rutile tin dioxide (P42/mnm, no. 136), +1.6% axial strain in the [110] direction; PET-OMat-S (machine-learned potential) (remark: without LO-TO splitting); maximum zone-center phonon frequency (no LO-TO splitting): 691 cm⁻¹; vs expt.: unstrained SnO2 (rutile, P42/mnm): highest zone-centre phonon = 776 cm⁻¹ (single crystal, B2g, Raman)
trigonal ScTlGeBr6 (P312, no. 149); PET-MAD-S 1.6 (machine-learned potential) (remark: without LO-TO splitting); maximum zone-center phonon frequency (no LO-TO splitting): 243 cm⁻¹
rhombohedral LiSc2TaO6 (R3, no. 146), +0.75% isotropic strain within the (0001) plane; MACE-MPA-0 (machine-learned potential) (remark: without LO-TO splitting); maximum zone-center phonon frequency (no LO-TO splitting): 722 cm⁻¹
LiBS2 (I-42d); DFT (r2SCAN) (remark: without LO-TO splitting); maximum zone-center phonon frequency (no LO-TO splitting): 685 cm⁻¹
Sc2RuNi (Fm-3m); DFT (PBEsol) (remark: without LO-TO splitting); maximum zone-center phonon frequency (no LO-TO splitting): 272 cm⁻¹
tetragonal LaRh2B2C (I4/mmm, no. 139); DFT (PBEsol) (remark: without LO-TO splitting); maximum zone-center phonon frequency (no LO-TO splitting): 1225 cm⁻¹
trigonal Hf2TiSe4Te2 (P3m1, no. 156), strained +2.25% in shear between [11-20] and [0001]; rVV10 (remark: without LO-TO splitting); maximum zone-center phonon frequency (no LO-TO splitting): 265 cm⁻¹
trigonal Hf3Zr2S6Se4 (P3m1, no. 156), 2 GPa; HSE06+D3(BJ) (remark: without LO-TO splitting); maximum zone-center phonon frequency (no LO-TO splitting): 371 cm⁻¹
CdP2 (Pna21), +2.4% biaxial strain in the (001) plane, other dimensions held; DFT (PBEsol) (remark: without LO-TO splitting); maximum zone-center phonon frequency (no LO-TO splitting): 441 cm⁻¹; vs expt.: unstrained CdP2 (P43212): highest zone-centre phonon = 465.7 cm⁻¹ (single crystal, infrared reflectance)
orthorhombic CuIr3 (Cmmm, no. 65), +1.2% axial strain in the [100] direction; DFT (PBEsol) (remark: without LO-TO splitting); maximum zone-center phonon frequency (no LO-TO splitting): 216 cm⁻¹
cubic LiTaPtHg (F-43m, no. 216); PET-OMat-S (machine-learned potential) (remark: without LO-TO splitting); maximum zone-center phonon frequency (no LO-TO splitting): 374 cm⁻¹
orthorhombic Ni5Sn (Cmmm, no. 65); hybrid DFT (HSE06) (remark: without LO-TO splitting); maximum zone-center phonon frequency (no LO-TO splitting): 262 cm⁻¹
YSc2InN (P4/mmm), -0.75% uniaxial strain along [110]; DFT (PBEsol) (remark: without LO-TO splitting); maximum zone-center phonon frequency (no LO-TO splitting): 480 cm⁻¹
tetragonal silver indium telluride (P-4m2, no. 115); DFT (r2SCAN) (remark: without LO-TO splitting); maximum zone-center phonon frequency (no LO-TO splitting): 173 cm⁻¹; vs expt.: AgInTe2 (I-42d): highest zone-centre phonon = 168 cm⁻¹ (far-infrared reflectivity)
monoclinic Pb2CdSn3Se6 (C2/m, no. 12); DFT (r2SCAN) (remark: without LO-TO splitting); maximum zone-center phonon frequency (no LO-TO splitting): 163 cm⁻¹
tetragonal CuGa3Sb2Se2 (P-4m2, no. 115), using the CuGa3As2Se2 cell parameters; DFT (r2SCAN) (remark: without LO-TO splitting); maximum zone-center phonon frequency (no LO-TO splitting): 283 cm⁻¹
tetragonal Ir2ZnAl (P4/mmm, no. 123); DFT (PBEsol) (remark: without LO-TO splitting); maximum zone-center phonon frequency (no LO-TO splitting): 365 cm⁻¹
kesterite-type CZTS, +2.4% isotropic strain within the (001) plane; PET-OMAD-S (machine-learned potential) (remark: without LO-TO splitting); maximum zone-center phonon frequency (no LO-TO splitting): 324 cm⁻¹; vs expt.: unstrained Cu2ZnSnS4 (I-4): highest zone-centre phonon = 352 cm⁻¹ (single crystal, polarised Raman scattering)
monoclinic alumina (C2/m, no. 12); DFT (PBEsol) (remark: without LO-TO splitting); maximum zone-center phonon frequency (no LO-TO splitting): 854 cm⁻¹; vs expt.: Al2O3 (corundum, R-3c): highest zone-centre phonon = 751 cm⁻¹ (ceramic, Raman backscattering)
hexagonal Mn2Ge (P63/mmc, no. 194); DFT (r2SCAN) (remark: without LO-TO splitting); maximum zone-center phonon frequency (no LO-TO splitting): 278 cm⁻¹
cubic Ba2SrWO6 (Fm-3m, no. 225); DFT (r2SCAN) (remark: without LO-TO splitting); maximum zone-center phonon frequency (no LO-TO splitting): 849 cm⁻¹
otavite (cadmium carbonate); DFT (PBEsol) (remark: without LO-TO splitting); maximum zone-center phonon frequency (no LO-TO splitting): 1390 cm⁻¹; vs expt.: highest zone-centre phonon = 1393 cm⁻¹ (powder, Raman at ambient conditions)
RePt8 (I4/mmm); PET-OMat-S (machine-learned potential) (remark: without LO-TO splitting); maximum zone-center phonon frequency (no LO-TO splitting): 170 cm⁻¹
tetragonal LaYIr2B2N2 (P4mm, no. 99); DFT (PBEsol) (remark: without LO-TO splitting); maximum zone-center phonon frequency (no LO-TO splitting): 959 cm⁻¹
trigonal AuPbAs (P3m1, no. 156); DFT (r2SCAN) (remark: without LO-TO splitting); maximum zone-center phonon frequency (no LO-TO splitting): 160 cm⁻¹
rock-salt MgSe (Fm-3m); DFT (PBEsol) (remark: without LO-TO splitting); maximum zone-center phonon frequency (no LO-TO splitting): 190 cm⁻¹
rhombohedral Nb2PdC (R-3m, no. 166); hybrid DFT (HSE06) (remark: without LO-TO splitting); maximum zone-center phonon frequency (no LO-TO splitting): 674 cm⁻¹
tetragonal FeGa2Te4 (P-42m, no. 111); MACE-MPA-0 (machine-learned potential) (remark: not the ground state; without LO-TO splitting); maximum zone-center phonon frequency (no LO-TO splitting): 208 cm⁻¹
monoclinic Sn2Si3C3 (Pm, no. 6), using the Ge2Si3C3 cell parameters; DFT (r2SCAN) (remark: without LO-TO splitting); maximum zone-center phonon frequency (no LO-TO splitting): 1009 cm⁻¹
orthorhombic TiAg4Al (Cmmm, no. 65); DFT (PBEsol) (remark: without LO-TO splitting); maximum zone-center phonon frequency (no LO-TO splitting): 248 cm⁻¹
tetragonal cobalt monophosphide (I41md, no. 109); DFT (LDA) (remark: without LO-TO splitting); maximum zone-center phonon frequency (no LO-TO splitting): 394 cm⁻¹
WSe4 (P4/mcc); DFT (PBEsol) (remark: without LO-TO splitting); maximum zone-center phonon frequency (no LO-TO splitting): 224 cm⁻¹